{"formula": "KSc(SeO4)2", "sg": "C2/m, monoclinic", "xc": "DFT (r2SCAN)", "energy above hull [meV/atom]": 0.0, "cohesive energy [eV/atom]": 4.37, "density [g/cm³]": 3.20}
{"formula": "KNaMoS4", "sg": "P2_1/m, monoclinic", "xc": "r2SCAN+rVV10", "hole mass (along b) [m_e]": 0.63, "hole mass (at 10° from the normal to the bc plane) [m_e]": 4.2, "hole mass (at 10° from c) [m_e]": 11}
{"formula": "Ag8BiSe6", "sg": "R-3", "xc": "DFT (r2SCAN)", "mean Bader charge (Ag) [e]": 0.27, "mean Bader charge (Bi) [e]": 1.16, "mean Bader charge (Se) [e]": -0.55}
{"formula": "Bi2MgO5", "sg": "Cmcm, orthorhombic", "xc": "DFT (r2SCAN)", "mean Bader charge (Bi) [e]": 2.22, "mean Bader charge (Mg) [e]": 1.77, "mean Bader charge (O) [e]": -1.24}
{"formula": "Rb2TlInCl4", "sg": "P2/m, monoclinic", "xc": "r2SCAN+rVV10", "hole mass (along b) [m_e]": 4.2, "hole mass (at 4° from [10−1]) [m_e]": 5.2, "hole mass (at 3° from [101]) [m_e]": 6.5}
{"formula": "USe2Cl2", "sg": "C2/m, monoclinic", "xc": "r2SCAN+rVV10 shifted to the HSE06 gap", "refractive index at long wavelengths": 2.31, "electronic permittivity": 5.34, "refractive index at 589 nm": 2.68, "birefringence at long wavelengths": 0.195, "birefringence at 589 nm": 0.306, "onset of direct absorption at 1 per μm [eV]": 2.09}
{"formula": "FeCoNi6", "sg": "P4/mmm, tetragonal", "xc": "DFT (r2SCAN)", "remark": "metallic, and in good metals electrons carry most of the heat", "bulk over shear modulus": 2.10, "longitudinal sound speed [km/s]": 6.22, "transverse sound speed [km/s]": 3.36, "mean sound speed [km/s]": 3.75, "Debye temperature [K]": 505, "minimum lattice thermal conductivity [W/(m K)]": 1.5}
{"formula": "Fe13O14", "sg": "R-3, rhombohedral", "xc": "hybrid DFT (HSE06)", "calculated band gap [eV]": 0.86}
{"formula": "Mg2AlSn", "sg": "I4/mmm, tetragonal", "xc": "DFT (r2SCAN)", "interband ε2 (0.5 eV)": 54, "interband ε2 (0.75 eV)": 15, "interband ε2 (1 eV)": 25, "interband ε2 (1.25 eV)": 15, "interband ε2 (1.5 eV)": 35, "interband ε2 (2 eV)": 32}
{"formula": "NaPuBr4", "sg": "C2/m", "xc": "r2SCAN+rVV10", "mean Bader charge (Na) [e]": 0.88, "mean Bader charge (Pu) [e]": 1.91, "mean Bader charge (Br) [e]": -0.70}
{"formula": "Y6Mg23Te", "sg": "Fm-3m, cubic", "xc": "DFT (r2SCAN)", "remark": "metallic, and in good metals electrons carry most of the heat", "bulk over shear modulus": 1.94, "longitudinal sound speed [km/s]": 5.24, "transverse sound speed [km/s]": 2.89, "mean sound speed [km/s]": 3.22, "Debye temperature [K]": 330, "minimum lattice thermal conductivity [W/(m K)]": 0.73}
{"formula": "RaCo(SO4)2", "sg": "P-1", "xc": "r2SCAN+U", "mean Bader charge (Ra) [e]": 1.76, "mean Bader charge (Co) [e]": 1.54, "mean Bader charge (S) [e]": 4.09, "mean Bader charge (O) [e]": -1.44}
{"formula": "MnCl2·4H2O", "sg": "P2_1/c, monoclinic", "xc": "r2SCAN+U+rVV10", "volume [Å³/atom]": 10.2, "measured": "volume 10.82 Å³/atom (293 K, diffraction)"}
{"formula": "Cs2RbK2ReO6", "sg": "C2/m", "xc": "DFT (r2SCAN)", "mean Bader basin volume (Cs) [Å³]": 31.4, "mean Bader basin volume (Rb) [Å³]": 24.8, "mean Bader basin volume (K) [Å³]": 19.0, "mean Bader basin volume (Re) [Å³]": 8.9, "mean Bader basin volume (O) [Å³]": 15.3}
{"formula": "CaInVF6", "sg": "P312, trigonal", "xc": "r2SCAN+U", "magnetic moment [μB/atom]": 0.22}
{"formula": "LiCo2O4", "sg": "C2/c, monoclinic", "xc": "r2SCAN+U", "distance to the next valence band of its spin [eV]": 0.02}